First-principles data

When SnHf$_2$GeO$_8$ (Pmmm, No. 47) is calculated with DFT (r2SCAN), the lattice constant a is 6.267 Å, the lattice constant b is 6.654 Å and the lattice constant c is 6.670 Å. We ran DFT (r2SCAN) on BaPtSn3 (I4mm) and found that its lattice constant a is 4.934 Å and its lattice constant c is 11.15 Å. As measured, it has a = 4.85 Å (single crystal, single-crystal X-ray diffraction). When an As dopant on a Se site (site 1 of 3) in Zn$_2$Hg$_4$Se$_3$Te$_3$ (Pm, No. 6) (1 in every 6 substituted) is calculated with DFT (r2SCAN), the lattice constant a is 7.530 Å, the lattice constant b is 4.357 Å, the lattice constant c is 10.88 Å, the mean distance from the doped site to its 4 nearest neighbours is 2.487 Å and the change in volume per atom is -0.879 %. We ran HSE06+D3 on Ca$_2$SCl$_2$ (R-3m, No. 166) and found that its lattice constant a is 4.059 Å, its lattice constant c is 27.54 Å, its density is 2.322 g/cm³, its mean distance to the nearest neighbour is 2.757 Å and its mean spacing of the layers is 9.180 Å.